Computed values

Li3N (P6/mmm), -2% biaxial strain in the (0001) plane
functional: r2SCAN+D4
ε(0): 9.4
expt.: unstrained Li3N (P6/mmm): static permittivity = 6 (along c, infrared reflectivity)

Ca3Al2O6 (I4/mmm)
functional: PBEsol
ε(0): 18.0
expt.: Ca3Al2O6 (Pa-3): static permittivity = 14.5 (ceramic, microwave frequency, sintered at 1425 C)

β-N4Si3 (P6_3/m), -1.6% axial strain in the [0001] direction
functional: PBEsol
ε(0): 8.2
expt.: unstrained N4Si3 (P63/m): static permittivity = 7.9 (ceramic, hot-pressed, at 10 GHz)

CaNa3Se4Y (P-43m)
functional: PBEsol
ε(0): 7.6

CdZn2Te3 (P3m1)
functional: PBEsol
remark: doubtful
ε(0): 12.3

BeZnSeTe (Pmm2), -3% biaxial strain in the (010) plane
functional: PBEsol
remark: doubtful
ε(0): 9.8

C7H6N4Te (P-1)
functional: r2SCAN+D4
ε(0): 4.1

S2Sc2Se (Immm)
functional: PBEsol
ε(0): 20.8

C2H5F6N2As (P2_1/c)
functional: r2SCAN+D4
ε(0): 4.8

Bi2O6U (P-3m1), (0001)-plane biaxial strain: +3%
functional: r2SCAN+D4
ε(0): 48.6

rutile GeO2 (P42/mnm), +1% uniaxial strain along [100]
functional: PBEsol
ε(0): 14.1
expt.: unstrained GeO2 (P42/mnm): static permittivity = 14.5 (single crystal, in the basal plane, infrared reflectance)

ScTaO4 (Cmmm), -2% uniaxial strain along [010]
functional: PBEsol
ε(0): 67.6

Ca3SeTe2 (P-3m1)
functional: PBEsol
ε(0): 12.5

Ag2Cs3KP2 (Pm)
functional: PBEsol
remark: doubtful
ε(0): 13.3

C6H5IN2 (P-1)
functional: r2SCAN+D4
ε(0): 5.7

BaClPSr (R3m)
functional: PBEsol
remark: doubtful
ε(0): 15.1